Formula & Space group & Functional & Remark & Volume [Å³/atom] & experiment \\
\hline
Li$_2$Ca & #139 & MACE-MPA-0 (machine-learned potential) & - & 28 & Li2Ca (Fd-3m): volume = 28.94 Å³/atom (diffraction) \\
CuCo & #187 & PBEsol & - & 11 & - \\
SeS$_2$ & #5 & r2SCAN+D3(BJ) & doubtful: it relaxed to a cell whose proportions differ from the given one's by over 8% & 26 & - \\
W$_2$Al & #69 & PBEsol & - & 15 & - \\
ZnCdMgO$_3$ & #44 & PBEsol & - & 13 & - \\
NbYO$_4$ & #4 & MACE-MPA-0 (machine-learned potential) & - & 13 & NbYO4 (C2/c): volume = 12.22 Å³/atom (diffraction) \\
Al2NP & P3m1 & MACE-MPA-0 (machine-learned potential) & - & 15 & - \\
In$_6$Se$_5$S & #8 & PBE+D3(BJ) & - & 29 & - \\
ordered Al$_{0.375}$In$_{0.625}$N & #8 & PBE & - & 14 & - \\
NiCoGeSi & #25 & PBEsol & - & 12 & - \\
W$_3$VTi$_2$N$_6$ & #44 & PBE & - & 10 & - \\
ScInN2 & R-3m & PBE & - & 12 & - \\
AlTi$_3$ & #194 & PBEsol & - & 16 & volume = 16.72 Å³/atom (300 K, diffraction) \\
CaSr$_2$F$_6$ & #164 & LDA & - & 14 & - \\
Al$_5$CuO$_8$ & #53 & PBEsol & - & 9 & - \\
ordered W$_{0.5}$Mo$_{0.5}$Te$_2$ & #8 & PBE+D3(BJ) & - & 24 & - \\
AlInSTe & #5 & PET-OMAD-S (machine-learned potential) & - & 27 & - \\
InGaAl2Sb4 & R3m & PET-MAD-S 1.6 (machine-learned potential) & - & 31 & - \\
ordered GaP$_{0.25}$Sb$_{0.75}$ & #38 & LDA & - & 26 & - \\
Mg2SnSiN4 & I-4 & MACE-MPA-0 (machine-learned potential) & - & 13 & - \\
Mg$_6$S$_4$TeSe & #143 & PBEsol & - & 25 & - \\
α-Bi & - & PBE & - & 37 & volume = 34.99 Å³/atom (4 K, diffraction) \\
WRuO4 & P-421m & PET-OMat-S (machine-learned potential) & - & 11 & - \\
Ti$_2$HfN$_3$ & #164 & PBEsol & - & 10 & - \\
InGa3C3 & P-6m2 & PET-OMat-S (machine-learned potential) & - & 14 & - \\
PtOS & #156 & r2SCAN+rVV10 & - & 14 & - \\
CuCa$_2$O$_3$ & #71 & MACE-MPA-0 (machine-learned potential) & - & 13 & volume = 12.56 Å³/atom (diffraction) \\
HfTi3O8 & P1 & GFN1-xTB (tight binding) & - & 11 & - \\
Cd2HgSeTe2 & Imm2 & rev-vdW-DF2 & - & 34 & - \\
Al$_2$B$_3$N$_2$P$_3$ & #8 & LDA & - & 12 & - \\
diamond cubic Si & Fd-3m & LDA & - & 20 & volume = 20.02 Å³/atom (diffraction) \\
SiSn & Amm2 & SevenNet-l3i5 (machine-learned potential) & - & 28 & - \\